Task: estimate the r2SCAN+rVV10 result for a substitutional calcium impurity at the indium site in Bi2Te3-type In2Te3 (1 out of 14).
Answer: unit-cell edge length a 4.296 Å and average distance from the dopant site to its 6 nearest neighbors 3.168 Å

Task: estimate the DFT-r2SCAN result for ordered Ba0.5Ca0.5 in R-3m, No. 166.
Answer: unit-cell edge length a 4.184 Å and cell length c 20.96 Å

Task: estimate the DFT-r2SCAN result for a substitutional sulfur impurity at the phosphorus site (site 4 of 6) in In6AlP6As in P1, No. 1 (1 out of 12).
Answer: unit-cell edge length a 4.176 Å, cell length b 7.202 Å, cell length c 12.45 Å, average distance from the dopant site to its 4 nearest neighbors 2.582 Å and lattice volume change on a per-atom basis 0.920 %

Task: estimate the DFT-r2SCAN result for a substitutional phosphorus impurity at the arsenic site in Cu3AsSe4 in P-43m, No. 215 (1 out of 8).
Answer: unit-cell edge length a 5.546 Å, average distance from the dopant site to its 4 nearest neighbors 2.327 Å and lattice volume change on a per-atom basis -0.540 %

Task: estimate the DFT-r2SCAN result for F substituting for O (14-fold site) in La3SiN3O2 in Fmm2 (1 in 8).
Answer: unit-cell edge length a 9.702 Å, cell length b 11.11 Å, cell length c 9.584 Å, average distance from the dopant site to its 14 nearest neighbors 2.876 Å and lattice volume change on a per-atom basis 0.177 %

Q: What does r2SCAN+D3(BJ) give for TiS5 in Cmcm, No. 63?
A: The unit-cell edge length a is 3.344 Å, the cell length b is 12.77 Å, the cell length c is 11.31 Å, the theoretical density is 2.862 g/cm^3, the mean nearest-neighbor separation is 2.249 Å and the mean interlayer distance is 6.386 Å.

Experimentally, BaSi6 (Cmcm) has a = 4.479, b = 10.368, c = 11.963 Å (293 K, diffraction, on the paper's own axes).
Q: What does DFT-r2SCAN give for BaSi6 in Cmcm, No. 63?
A: The unit-cell edge length a is 4.482 Å, the cell length b is 10.40 Å and the cell length c is 12.05 Å.

Task: estimate the DFT-PBEsol result for a substitutional boron impurity at the silicon site (next to 2 Ge and 2 Si) in ordered Si0.5Ge0.25Sn0.25 in Pmm2, No. 25 (6.25% B doping, +1.5% biaxial strain in the (001) plane ({001} in the parent tetragonal cell)).
Answer: unit-cell edge length a 4.117 Å, cell length b 4.142 Å, cell length c 5.630 Å, average distance from the dopant site to its 4 nearest neighbors 2.144 Å and lattice volume change on a per-atom basis -1.380 %

Q: What does DFT-r2SCAN give for a substitutional iridium impurity at the germanium site in rutile GeO2 (1 out of 16)?
A: The unit-cell edge length a is 4.417 Å, the cell length c is 2.893 Å, the average distance from the dopant site to its 6 nearest neighbors is 1.968 Å and the lattice volume change on a per-atom basis is 1.071 %.

When MoN (hexagonal) is measured, the density is 9.2 g/cm³ (298 K).
Task: estimate the DFT-r2SCAN result for NbO-type MoN.
Answer: unit-cell edge length a 4.098 Å, theoretical density 7.959 g/cm^3, mean nearest-neighbor separation 2.049 Å and mean separation ⟨d⟩ between molybdenum and its 4 closest neighbors 2.049 Å

Q: What does DFT-r2SCAN give for MgB in R-3m, No. 166?
A: The unit-cell edge length a is 3.122 Å and the cell length c is 17.94 Å.

Q: What does DFT-r2SCAN give for Sn substituting for Al in YAlO3 in Pnma (1 in 8)?
A: The unit-cell edge length a is 5.455 Å, the cell length b is 7.486 Å, the cell length c is 5.235 Å, the average distance from the dopant site to its 6 nearest neighbors is 2.148 Å and the lattice volume change on a per-atom basis is 5.044 %.

Q: What does DFT-r2SCAN give for In2Ga2NSb3 in C2, No. 5?
A: The unit-cell edge length a is 12.87 Å, the cell length b is 6.002 Å and the cell length c is 5.988 Å.

Q: What does DFT-r2SCAN give for O substituting for N (site 2 of 2) in In2NP in Pmm2 (1 in 6)?
A: The unit-cell edge length a is 3.877 Å, the cell length b is 11.74 Å, the cell length c is 5.359 Å, the average distance from the dopant site to its 4 nearest neighbors is 2.311 Å and the lattice volume change on a per-atom basis is 1.206 %.

Task: estimate the DFT-r2SCAN result for a substitutional molybdenum impurity at the titanium site in MoSi2-type Ti2Pd (1 out of 18).
Answer: unit-cell edge length a 3.093 Å, cell length c 9.983 Å, average distance from the dopant site to its 14 nearest neighbors 2.937 Å and lattice volume change on a per-atom basis -0.049 %

Task: estimate the DFT-r2SCAN result for Sc4Rh5In in P4/mmm, No. 123.
Answer: unit-cell edge length a 3.223 Å and cell length c 15.88 Å

Q: What does DFT-r2SCAN give for YRhPt2 in P4/mmm, No. 123?
A: The unit-cell edge length a is 4.037 Å and the cell length c is 4.131 Å.

Task: estimate the DFT-r2SCAN result for Cs2PbCl6 in P-3, No. 147.
Answer: unit-cell edge length a 7.374 Å and cell length c 6.166 Å

Q: What does DFT-r2SCAN give for a substitutional tantalum impurity at the scandium site in Y2ScAg in P4/mmm, No. 123 (1 out of 8)?
A: The unit-cell edge length a is 3.519 Å, the cell length c is 8.429 Å, the average distance from the dopant site to its 12 nearest neighbors is 3.337 Å and the lattice volume change on a per-atom basis is -1.962 %.

Task: estimate the DFT-PBEsol result for a substitutional oxygen impurity at the fluorine site in Li4HF3 in Pm-3m, No. 221 (1 out of 12).
Answer: unit-cell edge length a 4.010 Å, average distance from the dopant site to its 6 nearest neighbors 1.950 Å and lattice volume change on a per-atom basis 0.429 %

Q: What does DFT-r2SCAN give for a substitutional silicon impurity at the aluminum site (site 3 of 3) in Sc6InAl5 in C2/m, No. 12 (1 out of 10)?
A: The unit-cell edge length a is 8.329 Å, the cell length b is 14.43 Å, the cell length c is 4.808 Å, the average distance from the dopant site to its 8 nearest neighbors is 2.848 Å and the lattice volume change on a per-atom basis is -0.374 %.

Task: estimate the DFT-HSE06 result for a substitutional bismuth impurity at the sulfur site in chalcopyrite AgInS2 in I-42d, No. 122 (1 out of 16).
Answer: unit-cell edge length a 5.946 Å, cell length c 11.47 Å, average distance from the dopant site to its 4 nearest neighbors 2.861 Å and lattice volume change on a per-atom basis 2.111 %

Q: What does DFT-r2SCAN give for Sc4Sb3Te in Cmmm, No. 65?
A: The unit-cell edge length a is 8.331 Å, the cell length b is 11.78 Å, the cell length c is 4.164 Å, the theoretical density is 5.468 g/cm^3, the mean nearest-neighbor separation is 2.925 Å and the mean separation ⟨d⟩ between scandium and its 6 closest neighbors is 2.945 Å.

Q: What does DFT-r2SCAN give for ZrPt2Ag in I4/mmm, No. 139?
A: The unit-cell edge length a is 4.110 Å and the cell length c is 7.954 Å.

Q: What does DFT-r2SCAN give for a substitutional selenium impurity at the bromine site (2-fold site) in KBr3 in R-3m, No. 166 (1 out of 24)?
A: The unit-cell edge length a is 5.275 Å, the cell length c is 23.41 Å, the average distance from the dopant site to its 2 nearest neighbors is 2.557 Å and the lattice volume change on a per-atom basis is -0.181 %.

Q: What does DFT-r2SCAN give for MgSc2Zr in P4/mmm, No. 123?
A: The unit-cell edge length a is 3.283 Å and the cell length c is 8.837 Å.

Q: What does DFT-HSE06 give for a substitutional aluminum impurity at the manganese site (9-fold site) in Ca2Mn2O2SSe in P1, No. 1 (1 out of 8)?
A: The unit-cell edge length a is 5.868 Å, the cell length b is 7.055 Å, the cell length c is 7.620 Å, the average distance from the dopant site to its 2 nearest neighbors is 1.768 Å and the lattice volume change on a per-atom basis is -0.710 %.

Q: What does DFT-r2SCAN give for Hf3Pd4Bi2Sb2 in Fmm2?
A: The unit-cell edge length a is 9.002 Å, the cell length b is 9.003 Å and the cell length c is 12.68 Å.

Task: estimate the DFT-r2SCAN result for a substitutional gallium impurity at the aluminum site in Ca3Al2P4 in C2/c, No. 15 (1 out of 8).
Answer: unit-cell edge length a 12.63 Å, cell length b 9.825 Å, cell length c 6.458 Å, average distance from the dopant site to its 4 nearest neighbors 2.395 Å and lattice volume change on a per-atom basis 0.031 %

Task: estimate the DFT-r2SCAN result for a substitutional cobalt impurity at the copper site in delafossite YCuO2 in R-3m, No. 166 (1 out of 7).
Answer: unit-cell edge length a 3.537 Å, cell length c 16.98 Å, average distance from the dopant site to its 2 nearest neighbors 1.802 Å and lattice volume change on a per-atom basis 0.127 %

Task: estimate the DFT-r2SCAN result for a substitutional tantalum impurity at the titanium site (site 1 of 3) in Ti5Co3 in P4/mmm, No. 123 (1 out of 20).
Answer: unit-cell edge length a 2.997 Å, cell length c 12.70 Å, average distance from the dopant site to its 8 nearest neighbors 2.596 Å and lattice volume change on a per-atom basis 0.521 %

Task: estimate the DFT-r2SCAN result for a substitutional selenium impurity at the nitrogen site in Ge2N2O in Cmc21, No. 36 (1 out of 16).
Answer: unit-cell edge length a 9.518 Å, cell length b 5.776 Å, cell length c 5.172 Å, average distance from the dopant site to its 3 nearest neighbors 2.423 Å and lattice volume change on a per-atom basis 2.934 %